Calculated properties

r2SCAN run on tetragonal Sr2Cu2ZnO2S2 (#139) finished: computed largest energy gap near the Fermi level = 1.276 eV, computed highest occupied to lowest unoccupied eigenvalue gap = 1.276 eV; vs measured: band gap 2.7 eV
OFR2 run on monoclinic Sn3Ge5Se5Te3 (#6), neutral Sn vacancy (V_Sn) (next to 2 Se and 1 Te), 32 atoms per supercell finished: computed largest energy gap near the Fermi level = 0.513 eV, computed highest occupied to lowest unoccupied eigenvalue gap = 0.000 eV
TM run on alpha-cristobalite SiO2, O-site H (H_O), 1 in every 32 substituted finished: computed largest energy gap near the Fermi level = 2.901 eV, computed highest occupied to lowest unoccupied eigenvalue gap = 1.779 eV; vs measured: undoped SiO2 (phase not stated): band gap 9.0 eV (300 K)
DSH run on double perovskite MgLa2GeO6, Mg-site Cu (Cu_Mg), 1 in every 4 substituted (remark: doubtful) finished: computed largest energy gap near the Fermi level = 6.883 eV
PBEsol+D3(BJ) run on rhombohedral Al4C3, C-site Se (Se_C) (5-fold site), 1 in every 27 substituted finished: computed largest energy gap near the Fermi level = 1.381 eV, computed highest occupied to lowest unoccupied eigenvalue gap = 0.000 eV; vs measured: undoped Al4C3 (R-3m): band gap 3.0 eV (approximate value)
DD-r2SCANH run on monoclinic SrGa4O7 (#15), O-site P (P_O) (site 1 of 4), 1 in every 14 substituted (remark: doubtful: the k-mesh, or the interpolation on it, may be too coarse) finished: computed largest energy gap near the Fermi level = 0.920 eV, net spin magnetization integrated over the cell = 0.000 Bohr magnetons, maximum local spin moment = 0.000 Bohr magnetons
r2SCAN run on monoclinic Ca2Nb2O7 (#12), Ca-site In (In_Ca), 1 in every 6 substituted finished: computed largest energy gap near the Fermi level = 4.061 eV, computed highest occupied to lowest unoccupied eigenvalue gap = 0.000 eV; vs measured: undoped Ca2Nb2O7 (phase not stated): band gap 4.3 eV (powder)
rSCAN run on tetragonal Cs3GeF7 (#127), Cs-site K (K_Cs) (10-fold site), x_K = 16.7% finished: computed largest energy gap near the Fermi level = 5.427 eV, computed highest occupied to lowest unoccupied eigenvalue gap = 5.427 eV
mBEEF run on cubic AlVO4 (#216), vanadium-site Ti (Ti_V), x_Ti = 12.5% finished: computed largest energy gap near the Fermi level = 3.353 eV, computed highest occupied to lowest unoccupied eigenvalue gap = 0.000 eV
HSE06+D3(BJ) run on trigonal InSiTe3 (#162), Si-site Be (Be_Si), 1 in every 6 substituted finished: computed largest energy gap near the Fermi level = 0.513 eV, computed highest occupied to lowest unoccupied eigenvalue gap = 0.000 eV
PBEsol run on Sn2TiO4 (P42/mbc), Cd substituting for Ti, 1 in 4 finished: computed largest energy gap near the Fermi level = 0.847 eV, computed highest occupied to lowest unoccupied eigenvalue gap = 0.000 eV; vs measured: undoped Sn2TiO4 (P42/mbc): band gap 1.5 eV (powder, surface photovoltage spectroscopy)
evGW0@r2SCAN run on tetragonal HgZnSeTe (#115) finished: computed largest energy gap near the Fermi level = 0.611 eV, computed highest occupied to lowest unoccupied eigenvalue gap = 0.611 eV
HSE06 run on rhombohedral Ca2LaRuO6 (#148), Ru-site Co (Co_Ru), 1 in every 4 substituted (remark: doubtful) finished: computed largest energy gap near the Fermi level = 1.355 eV, net spin magnetization integrated over the cell = 11 Bohr magnetons
HSE06 run on monoclinic Mg2C3 (#12), Mg-site Ag (Ag_Mg), 1 in every 24 substituted (remark: doubtful: a hybrid seldom loses a moment, so this one has probably kept a false state from its start) finished: computed largest energy gap near the Fermi level = 1.761 eV, computed highest occupied to lowest unoccupied eigenvalue gap = 0.000 eV, net spin magnetization integrated over the cell = 0.000 Bohr magnetons, maximum local spin moment = 0.000 Bohr magnetons
HSE06 run on monoclinic Ga7As6Sb (#8), neutral Sb-on-As antisite defect (Sb_As) (site 5 of 6), 42 atoms per supercell finished: computed largest energy gap near the Fermi level = 0.518 eV, computed highest occupied to lowest unoccupied eigenvalue gap = 0.518 eV
r2SCAN+D3(BJ)-ATM run on tetragonal CuIn5S4Se4 (#111), neutral Se vacancy (V_Se), 28 atoms per supercell finished: computed largest energy gap near the Fermi level = 0.680 eV, computed highest occupied to lowest unoccupied eigenvalue gap = 0.680 eV; vs measured: CuIn5S4Se4 (phase not stated): band gap 1.3 eV (film, spray-pyrolysed)
HISS run on monoclinic Sn3Si13 (#8) finished: computed largest energy gap near the Fermi level = 0.658 eV, computed highest occupied to lowest unoccupied eigenvalue gap = 0.658 eV
HSE06 run on Bi2Sb2S3Se3, Sb-site Sn (Sn_Sb) (6-fold site) in a sheet, 1 in every 12 substituted finished: computed largest energy gap near the Fermi level = 0.662 eV, net spin magnetization integrated over the cell = 1 Bohr magnetons, maximum local spin moment = 0.244 Bohr magnetons
HSE06 run on Ag8SF6 (R-3) finished: computed largest energy gap near the Fermi level = 1.112 eV, computed highest occupied to lowest unoccupied eigenvalue gap = 1.112 eV
mTASK run on orthorhombic KSn2I5 (#69) finished: computed largest energy gap near the Fermi level = 2.286 eV, computed highest occupied to lowest unoccupied eigenvalue gap = 2.286 eV
TASK run on orthorhombic FeSeO4 (#31), O-site N (N_O) (site 1 of 3), x_N = 12.5% (remark: not the ground state) finished: computed largest energy gap near the Fermi level = 1.582 eV, computed highest occupied to lowest unoccupied eigenvalue gap = 0.130 eV
DD-PBE0 run on monoclinic AcYTl2Se4 (#10), neutral Tl-on-Ac antisite defect (Tl_Ac), 32 atoms per supercell finished: computed largest energy gap near the Fermi level = 1.320 eV, computed highest occupied to lowest unoccupied eigenvalue gap = 0.443 eV
r2SCAN run on tetragonal Ga3Al3P4As2 (#115), neutral Al vacancy (V_Al) (next to 4 P), 24 atoms per supercell finished: computed largest energy gap near the Fermi level = 1.543 eV, computed highest occupied to lowest unoccupied eigenvalue gap = 0.000 eV
PBEsol run on monoclinic NaP2SbS6 (#4), S-site N (N_S) (site 5 of 6), 1 in every 24 substituted finished: computed largest energy gap near the Fermi level = 1.934 eV, computed highest occupied to lowest unoccupied eigenvalue gap = 0.000 eV
r2SCAN+rVV10 run on beta-InSe, Se-site Rh (Rh_Se), 1 in every 16 substituted (remark: doubtful: the moment doesn't fit the electron count, so bands are partly filled on this k-mesh) finished: computed largest energy gap near the Fermi level = 0.717 eV, computed highest occupied to lowest unoccupied eigenvalue gap = 0.000 eV; vs measured: InSe (P63/mmc): band gap 1.34 eV (as the energy of the lowest free exciton, at 17 K, by optical absorption, on a single crystal)
DD-RSH-CAM run on Ca2MnSnSe4 (P2/m) finished: computed largest energy gap near the Fermi level = 1.975 eV, computed highest occupied to lowest unoccupied eigenvalue gap = 1.975 eV, maximum local spin moment = 4.670 Bohr magnetons
DD-RSH-CAM run on monoclinic InGaSSe (#12) finished: computed largest energy gap near the Fermi level = 2.098 eV, computed highest occupied to lowest unoccupied eigenvalue gap = 2.098 eV
HSE06 run on trigonal CdZn7S7Se (#156), Se-site Br (Br_Se), 1 in every 4 substituted (remark: doubtful) finished: computed largest energy gap near the Fermi level = 1.250 eV, net spin magnetization integrated over the cell = 0.500 Bohr magnetons, maximum local spin moment = 0.037 Bohr magnetons
N12-SX run on monoclinic HfGe3Si2N8 (#12), N-site As (As_N) (next to 1 Ge, 1 Hf and 2 Si), 1 in every 16 substituted finished: computed largest energy gap near the Fermi level = 1.603 eV, computed highest occupied to lowest unoccupied eigenvalue gap = 1.603 eV
HSE06 run on rhombohedral Bi2Te3 finished: computed largest energy gap near the Fermi level = 0.948 eV, computed highest occupied to lowest unoccupied eigenvalue gap = 0.948 eV; vs measured: band gap 0.13 eV (trigonal)
HSE06 run on orthorhombic Al4CO4 (#36), Al-site Mo (Mo_Al) (site 1 of 3), 1 in every 24 substituted finished: computed largest energy gap near the Fermi level = 2.612 eV, computed highest occupied to lowest unoccupied eigenvalue gap = 1.610 eV, net spin magnetization integrated over the cell = 1 Bohr magnetons, maximum local spin moment = 0.520 Bohr magnetons
r2SCAN run on SrPb3S4 (Cmmm), Sb substituting for S (next to 5 Pb and 1 Sr), 1 in 16 finished: computed largest energy gap near the Fermi level = 0.936 eV, computed highest occupied to lowest unoccupied eigenvalue gap = 0.000 eV